formula; symmetry; case; observed; functional; remark; result
strontium rhodium cobalt silicide (SrRhCoSi2); #119; (100) slab, 6.0 Å film; -; HSE06; -; calculated band gap 0.00 eV
magnesium mercury iodide (MgHgI2); #166; (11-20) slab, 6.1 Å film; -; LDA; -; calculated band gap 2.90 eV
Cu3Au-type Pt3In; -; Mo-on-In substitution, 1 in 8; -; PBEsol; -; substitution energy E_sub -0.27 eV
ZrNi3Ge2; P63/mmc; -; -; MACE-MPA-0 (machine-learned potential); -; average volume per atom 13.8 Å3/atom
potassium silver gold arsenide (K3Ag2AuAs2); #12; -; -; HSE06; -; calculated band gap 1.67 eV
Ba3BiAsS8; #156; -; -; PET-OMat-S (machine-learned potential); doubtful: the cell and its end members may not have kept one structure; enthalpy of mixing ΔH_mix from the P-3m1 end members Ba3As2S8 and Ba3Bi2S8 8.800 meV atom⁻¹
mercury sulfide; #136; -; HgS (F-43m): volume = 25.05 Å³/atom (diffraction); r2SCAN; -; average volume per atom 27.5 Å3/atom
La-Y-Sc compound La4Y4Sc; #139; -; -; PBEsol; -; DOS near E_F (about ±0.2 eV) 1.745 states/eV per atom
Y-Pt-In-Sn compound Y3PtIn3Sn2; #189; (10-10) slab, 13.0 Å film; -; optPBE-vdW; -; work function 3.67 eV
hafnium tantalum nitride (HfTa3N6); #11; S-on-N substitution (site 6 of 6), 1 in 24; -; HSE06; -; DOS near E_F (about ±0.4 eV) 0.176 states/eV per atom
Mg-In compound MgIn2; #139; neutral In vacancy defect, 27-atom cell, Mg-rich; -; PBEsol; -; defect formation enthalpy ΔH_f 0.37 eV
alpha-NiS; P63/mmc; -; -; r2SCAN; doubtful; average electron speed at the Fermi level 3.511 10⁵ m/s
Zr2N2Te; P-3m1; -; -; rev-vdW-DF2; -; DOS near E_F (about ±0.4 eV) 0.128 states/eV per atom
magnesium cadmium zinc sulfide (MgCd2Zn3S6); #157; (10-10) slab, 11.7 Å film; -; HSE06; -; conduction band minimum below the vacuum level 3.49 eV
cesium silver copper bromide (Cs2AgCuBr6); #139; (100) slab, 7.4 Å film; -; r2SCAN; -; conduction band minimum below the vacuum level 5.73 eV
Ca2Ru2BC; #99; -; -; SCAN; -; DOS near E_F (about ±0.4 eV) 0.630 states/eV per atom
Y5AuSe4; I4/m; (100) surface, 13.6 Å film; -; r2SCAN; -; DOS near E_F (about ±0.2 eV) 0.501 states/eV per atom
(010)-oriented Mg2Cd3STe4 surface; #8; 6.7 Å film; -; r2SCAN; -; calculated lowest direct bandgap 2.320 eV
Ga5AlP4Sb2; #25; neutral Ga vacancy defect (site 2 of 3), 48-atom cell, from the pure elements; -; r2SCAN+D3(BJ); doubtful: it includes the strain energy of another functional's geometry; defect formation enthalpy ΔH_f 2.93 eV
barium iridium gold germanide (Ba2IrAuGe); #129; -; -; PBEsol; -; bulk modulus B_0 39 GPa
nickel hafnium arsenide (NiHfAs2); #129; (100) slab, 9.5 Å film; -; r2SCAN-L; -; calculated band gap 0.00 eV
indium aluminum nitride (InAl2N3); #44; (100) slab, 9.6 Å film; -; HSE06; -; conduction band minimum below the vacuum level 3.45 eV
InSiO3; #162; -; -; SevenNet-l3i5 (machine-learned potential); -; "second-order elastic constant C44 16.43 GPa; ν (Hill average) 0.349; polycrystalline longitudinal sound velocity 6.276 km s⁻¹; polycrystalline shear wave velocity 3.020 km s⁻¹; Debye temperature from elastic constants 422.3 K"
Fe8Ga; I4/mmm; -; -; PBEsol+DMFT; -; "largest local d moment surviving at long times in the paramagnet 2.045 μ_B; largest instantaneous d-shell moment m_inst 2.482 μ_B"
Ru-Co-Ga compound RuCoGa2; #225; (110) slab, 6.2 Å film; -; HSE06; -; "DOS near E_F (about ±0.2 eV) 0.291 states/eV per atom; degree of spin polarisation around E_F 5.53 %; highest spin moment of any atom 1.800 μ_B"
Fe-Ni compound FeNi5; #123; (110) slab, 5.2 Å film; -; PBEsol; -; work function 4.97 eV
Mo3Co; Pm-3n; Ni substituting for Co, 1 in 8; -; PBEsol; -; "DOS near E_F (about ±0.4 eV) 1.136 states/eV per atom; degree of spin polarisation around E_F -13.71 %; total spin magnetic moment of the cell 8.43 μ_B; highest spin moment of any atom 0.905 μ_B"
delta-Pd2Al3; -; Li-on-Al substitution (11-fold site), 1 in 18; -; r2SCAN+rVV10; -; DOS near E_F (about ±0.4 eV) 0.260 states/eV per atom
rubidium cadmium chloride (Rb3Cd2Cl7); #139; (100) slab, 7.8 Å film; -; HISS+SOC; -; conduction band minimum below the vacuum level 2.73 eV
strontium lead selenide (SrPb4Se5); #71; (010) slab, 6.1 Å film; -; HSE06; -; valence band maximum below the vacuum level 4.64 eV
yttrium lutetium silicide (YLuSi2); #6; -; -; PET-MAD-S 1.6 (machine-learned potential); -; bulk modulus B_0 81 GPa
thallium mercury chloride (TlHgCl3); #62; (010) slab, 8.6 Å film; -; MS1; -; conduction band minimum below the vacuum level 3.63 eV